Simulation summary

* BaZnGa2Ge (I-4m2): r²SCAN ρab (phonon-limited, 300 K) 36.64 micro-ohm cm, c-axis ρe-ph at 300 K 89.38 micro-ohm cm, electron-phonon coupling constant λ 0.629, electron mean free path λ (300 K) 5.156 nm
* Ir2Si3 (P-3m1, no. 164), constrained to the Co2Si3 lattice: GGA-PBEsol ρab (phonon-limited, 300 K) 13.31 micro-ohm cm, c-axis ρe-ph at 300 K 20.92 micro-ohm cm, electron-phonon coupling constant λ 0.334, electron mean free path λ (300 K) 12.60 nm
* TiSi4TaC6 (P3m1, no. 156): GGA-PBEsol (remark: doubtful) ρab (phonon-limited, 300 K) 106.1 micro-ohm cm, c-axis ρe-ph at 300 K 2514 micro-ohm cm, electron-phonon coupling constant λ 0.539, electron mean free path λ (300 K) 2.809 nm
* AgCu2 (P63/mmc, no. 194): r²SCAN ρab (phonon-limited, 300 K) 2.751 micro-ohm cm, c-axis ρe-ph at 300 K 2.927 micro-ohm cm, electron-phonon coupling constant λ 0.185, electron mean free path λ (300 K) 29.26 nm
* TaMoGa (I4mm, no. 107): r²SCAN ρab (phonon-limited, 300 K) 53.02 micro-ohm cm, c-axis ρe-ph at 300 K 35.89 micro-ohm cm, electron-phonon coupling constant λ 0.289, electron mean free path λ (300 K) 6.122 nm
* CaY3 (P4/mmm, no. 123): r²SCAN ρab (phonon-limited, 300 K) 107.2 micro-ohm cm, c-axis ρe-ph at 300 K 124.7 micro-ohm cm, electron-phonon coupling constant λ 0.620, electron mean free path λ (300 K) 1.923 nm
* YAu5 (P4/mmm, no. 123): r²SCAN ρab (phonon-limited, 300 K) 14.92 micro-ohm cm, c-axis ρe-ph at 300 K 16.44 micro-ohm cm, electron-phonon coupling constant λ 0.469, electron mean free path λ (300 K) 10.39 nm
* CaIrGaSi (R3m), on the lattice of CaIrGaAl: GGA-PBEsol ρab (phonon-limited, 300 K) 20.99 micro-ohm cm, c-axis ρe-ph at 300 K 49.32 micro-ohm cm, electron-phonon coupling constant λ 0.582, electron mean free path λ (300 K) 5.598 nm
* Ca2In (I4/mmm, no. 139): r²SCAN (remark: doubtful) ρab (phonon-limited, 300 K) 32.35 micro-ohm cm, electron-phonon coupling constant λ 0.473
* CuAl (P42/mmc, no. 131): GGA-PBEsol ρab (phonon-limited, 300 K) 7.970 micro-ohm cm, c-axis ρe-ph at 300 K 5.085 micro-ohm cm, electron-phonon coupling constant λ 0.264, electron mean free path λ (300 K) 16.75 nm; vs expt.: CuAl (C2/m): resistivity 8.7 μΩ cm (295 K), resistivity 11.4 μΩ cm
* HfTiSi (P-62m, no. 189): r²SCAN ρab (phonon-limited, 300 K) 57.95 micro-ohm cm, c-axis ρe-ph at 300 K 13.45 micro-ohm cm, electron-phonon coupling constant λ 0.183, electron mean free path λ (300 K) 8.700 nm
* Hf3TiC2N2 (P-6m2, no. 187): r²SCAN ρab (phonon-limited, 300 K) 60.88 micro-ohm cm, c-axis ρe-ph at 300 K 30.20 micro-ohm cm, electron-phonon coupling constant λ 0.573, electron mean free path λ (300 K) 4.447 nm
* NbWGe (P-62m, no. 189): r²SCAN ρab (phonon-limited, 300 K) 124.1 micro-ohm cm, c-axis ρe-ph at 300 K 54.70 micro-ohm cm, electron-phonon coupling constant λ 0.424, electron mean free path λ (300 K) 4.282 nm
* TaHfVN3 (P-6): r²SCAN ρab (phonon-limited, 300 K) 60.69 micro-ohm cm, c-axis ρe-ph at 300 K 42.85 micro-ohm cm, electron-phonon coupling constant λ 0.502, electron mean free path λ (300 K) 4.473 nm
* ZrRhPdAl (I-4m2, no. 119): r²SCAN (remark: doubtful) ρab (phonon-limited, 300 K) 66.82 micro-ohm cm, c-axis ρe-ph at 300 K 42.89 micro-ohm cm, electron-phonon coupling constant λ 0.219, electron mean free path λ (300 K) 10.18 nm
* HfPdNi2Ge2 (P4mm, no. 99), +3% equibiaxial strain in (001): GGA-PBEsol ρab (phonon-limited, 300 K) 54.43 micro-ohm cm, c-axis ρe-ph at 300 K 86.06 micro-ohm cm, electron-phonon coupling constant λ 0.896, electron mean free path λ (300 K) 2.003 nm